{"formula": "tetragonal LaScIr₂Al", "sg": "I-4m2, no. 119", "xc": "r²SCAN", "V/N [Å^3/atom]": 20.3}
{"formula": "La2PdCuSi2", "sg": "P-6m2", "xc": "r²SCAN", "V/N [Å^3/atom]": 22.1}
{"formula": "orthorhombic LiSH", "sg": "Pmc2₁, no. 26", "xc": "r²SCAN", "V/N [Å^3/atom]": 15.7, "experiment": "volume = 15.81 Å³/atom (diffraction)"}
{"formula": "monoclinic CsKWS₄", "sg": "P2₁/m, no. 11", "xc": "r2SCAN+rVV10", "V/N [Å^3/atom]": 30.3}